Crystal & Space group & Case & Theory & Remark & Result & experimental value \\
\hline
FeAl2O4 & Fd-3m & - & optB86b-vdW & - & isotropic shear modulus 66.6 GPa; aggregate Young's modulus 179 GPa; Poisson coefficient ν in the isotropic approximation 0.346; C$_{11}$ 238 GPa; C$_{12}$ 171 GPa; C$_{13}$ 171 GPa & shear modulus = 84.5 GPa (hercynite, spinel, single crystal, 298 K), Poisson's ratio = 0.324 (spinel, 298 K, Hill average from single-crystal constants, ultrasonic pulse), C11 = 266 GPa (single crystal, MHz ultrasonics), C12 = 182.5 GPa (hercynite, spinel, single crystal, 298 K) \\
ilmenite-type CoTiO$_{3}$ & - & on the r2SCAN+U structure & mBJ & - & calculated E$_{g}$^dir 2.91 eV & - \\
rock-salt YbTe & - & - & LAK & - & volume per atom 32 Å3/atom & volume = 32.31 Å³/atom (diffraction) \\
RbTbSe$_{2}$ & No. 166 & - & vdW-DF-cx & - & formation enthalpy -1.8 eV per atom & - \\
V$_{2}$AlC MAX phase & - & - & r2SCAN+rVV10 & - & C$_{33}$ 353 GPa; C$_{44}$ 161 GPa; C$_{66}$ 134 GPa & - \\
half-Heusler NbFeSb & - & - & vdW-DF3-opt2 & - & lattice parameter along the a axis 5.922 angstrom & a = 5.95 Å (half-Heusler) \\
Tl$_{2}$TeBr$_{6}$ & No. 128 & - & revPBE+D3 & D3 may have made this false & formation enthalpy -0.7 eV per atom & - \\
C15 NbCr2 & Fd-3m & - & vdW-DF-cx & - & C$_{33}$ 328 GPa; C$_{44}$ 67.3 GPa; C$_{66}$ 67.3 GPa & - \\